DFT (PBE) run on potassium aluminum molybdate (KAlMo2O8) in P-3m1, No. 164 finished: unit-cell edge length a = 5.609 angstrom, unit-cell edge length c = 7.330 angstrom; vs observed: a = 5.545, c = 7.07 Å
DFT (PBEsol) run on AlCoFe2(110) surface in P4/mmm, No. 123, 7.7 Å film finished: mean nearest-neighbor separation = 2.389 angstrom, vertical distance between the film's topmost and bottommost nuclei = 6.113 angstrom, closest atom–atom distance = 2.344 angstrom
SevenNet-0 (machine-learned potential) run on layered alpha-lithium aluminum oxide, neutral V_Li, under -0.75% of biaxial strain in the (0001) plane ({111} on the underlying cubic axes), 28-atom cell, from the pure elements finished: formation energy E_f = 4.24 eV
DFT (PBE) run on TiH2, (101) film, about 8 Å thick, with O for the outermost H finished: work function Φ = 4.87 eV
DFT (PBEsol) run on Ga3As2Sb in Cc, (010) surface, 10.7 Å film finished: electron affinity = 4.00 eV
DFT (r2SCAN) run on magnesia (MgO), neutral V_O, 54-atom cell, Mg-rich finished: formation energy E_f = 1.46 eV
DFT (r2SCAN) run on GeO8Si2Sn in Cmm2, No. 35, neutral Sn_Si (site 1 of 2), 24-atom cell, from the pure elements (remark: doubtful: it includes the strain energy of another functional's geometry) finished: formation energy E_f = 4.03 eV
DFT (PBE) run on CoIrSi2Y in I-4m2, No. 119, neutral Y_Co, 25-atom cell, from the pure elements finished: formation energy E_f = 2.73 eV
DFT (PBEsol) run on Ge3N8Sn3 in R-3m, No. 166, neutral V_Ge (6-fold site), 28-atom cell finished: total magnetic moment per cell = 3.999 μB, largest on-site spin moment = 0.195 μB
DFT (r2SCAN) run on C5Mo6(110) surface in C2/m, No. 12, 8.8 Å film finished: work function Φ = 3.98 eV
DFT (PBE) run on CoNiSi4(11-20) surface in R-3m, No. 166, 5.7 Å film finished: mean density of states in a window of roughly ±0.2 eV centred on E_F = 0.589 states/eV per atom
r²SCAN+rVV10 run on vanadium-gallium (V3Ga) in Cmmm, No. 65, (010) face, 8.3 Å film (remark: doubtful: it includes the strain energy of another functional's geometry) finished: surface energy per unit area = 2.20 J m⁻²